Calculated properties

With HSE06, we obtain for Hf3Co6B3Si2Ge (Fmm2) (-0.75% biaxial strain in the (001) plane) a theoretical band gap of 0.00 eV.
Calculations on Bi5Co5V4 (I-4, no. 82) (constrained to the V4Co5Sb5 lattice) with HSE06 yield a theoretical band gap of 1.22 eV.
Calculations on C16H14IN3Te2 (P1, no. 1) with HSE06+D3(BJ) yield a theoretical band gap of 2.80 eV.
Calculations on Zr5SSe9 (P3m1) with HSE06+D3 yield a theoretical band gap of 1.00 eV.
Calculations on rocksalt InN (-2.4% biaxial strain parallel to (001), zero out-of-plane strain) with WC yield a theoretical band gap of 0.21 eV. When unstrained InN (P63mc) is measured, the band gap is 0.7 eV (approximate).
With LDA (VWN), we obtain for PtCoRhTa (Pmmm, no. 47) a theoretical band gap of 0.00 eV.
Calculations on Nb3MoAl2B2 (P3m1) with HSE06 yield a theoretical band gap of 0.00 eV.
With HSE06, we obtain for GaCoNiRu (F-43m, no. 216) a theoretical band gap of 0.00 eV.
With HSE06, we obtain for Lu2S3 (Pnma, no. 62) a theoretical band gap of 1.53 eV. Experimentally, Lu2S3 (R-3c) has a band gap of 3.44 eV (295 K, optical absorption edge).
With BEEF-vdW, we obtain for GaInAs2 (P3m1, no. 156) (constrained to the InGaP2 lattice) a theoretical band gap of 0.00 eV. Experimentally, Ga0.5In0.5As (alloy) has a band gap of 0.8 eV (polycrystal, 100 K, direct, n = 5e16 to 2.5e18 cm-3, photoconductivity).
Calculations on CH3SiNO (Pnma, no. 62) (at a pressure of 6 GPa) with HSE06+D3(BJ) yield a theoretical band gap of 6.59 eV.
Calculations on RuSi3O8 (Immm, no. 71) with r²SCAN yield a theoretical band gap of 0.62 eV.